## NiTi2Zn5 [I4/mmm, no. 139], -0.5% (110) biaxial strain
r²SCAN+rVV10 results
density of states within about 0.2 eV of the Fermi level: 0.655 states/eV per atom
energy relative to the unstrained cell: 0.254 meV/atom
mean in-plane stress, positive in tension: -0.586 GPa

## AgCdGaSeTe2 [Cc, no. 9], +1.5% (100) biaxial strain
PBEsol0 results
theoretical band gap: 1.5 eV

## MnS4Zr2 [Fd-3m, no. 227], FM
HSE06 results
density of states within about 0.4 eV of the Fermi level: 0.372 states/eV per atom
spin polarisation near the Fermi level: -7.68 %
largest spin moment on one atom: 4.277 μB

## O6ScY3 [R-3, no. 148], +2.25% (10-10) biaxial strain
r²SCAN results
volume: 15 Å³/atom

## CH4N2Se [P21/c, no. 14], constrained to the CH4N2S lattice
HSE06+BSE results
binding energy of the lowest direct exciton: 1.698 eV
refractive index at 589 nm with excitons: 1.902

## Co4Ga3V [Cmcm, no. 63]
PBEsol+DMFT results
theoretical band gap: 0.0 eV

## FeO3Tl [R-3, no. 148]
r²SCAN results
remark: doubtful: two programs disagree under PBEsol
lattice constant c: 21.20 Å

## Ca3GeO5 [P-43m, no. 215], -0.5% (001) biaxial strain
HSEsol results
theoretical band gap: 3.9 eV

## Sc4CdCu2Zn [R-3m], -0.75% biaxial strain in the (0001) plane
r²SCAN+D3(BJ)-ATM results
density of states within about 0.2 eV of the Fermi level: 0.705 states/eV per atom
energy relative to the unstrained cell: 1.217 meV/atom
mean in-plane stress, positive in tension: -1.461 GPa

## Mn2SiSe4 [I-42m]
MVS results
largest spin moment on one atom: 4.277 μB

## Ba2Cu2PAs [P-6m2]
LDA results
formation energy: -0.8 eV/atom

## CuCdHgGaS4 [I-4]
evGW0@r²SCAN results
theoretical band gap: 1.0 eV

## La2Si2O7 [C2/m], at 10 GPa
G0W0+BSE results
reflectance at 589 nm: 8.672 %
refractive index at 589 nm: 1.835
lab value: La2Si2O7 (phase not stated) at ambient pressure: refractive index = 1.762 (at 589 nm, greatest principal value)

## Ge2N2O [Cmc21, no. 36], +2% strain applied along the [010] axis
LDA results
volume: 13 Å³/atom
lab value: unstrained Ge2N2O (Cmc21): volume = 13.68 Å³/atom (diffraction)

## Cd2HgZnS4 [Pm], -3% biaxial strain in the (001) plane
r²SCAN results
volume: 23 Å³/atom

## BaCoNi3O8 [R-3m]
PBEsol results
volume: 13 Å³/atom

## SiTi2 [I4/mcm, no. 140]
SCAN results
density of states within about 0.2 eV of the Fermi level: 0.455 states/eV per atom

## RhTa [P4/nmm, no. 129]
vdW-DF3-opt1 results
lowest optical phonon at the zone centre (negative if imaginary): 117.7 cm⁻¹

## In5GaP6 [C2/m]
PET-MAD-S 1.6 (machine-learned potential) results
volume: 21 Å³/atom

## Br6CrMgRb [P312, no. 149]
PET-OMat-S (machine-learned potential) results
remark: without LO-TO splitting
highest zone-center phonon frequency: 277 cm-1

## Al2O5Sr2 [Immm, no. 71]
PBEsol results
mean electron effective mass: 0.48 m_e

## Cd2Be4Se3Te3 [P3m1], +0.8% biaxial strain in the (0001) plane
r²SCAN results
volume: 24 Å³/atom

## Cd2F6Sr [C2/m, no. 12]
LDA results
volume: 16 Å³/atom

## CuPdZn4 [C2/m, no. 12]
PBEsol results
volume: 13 Å³/atom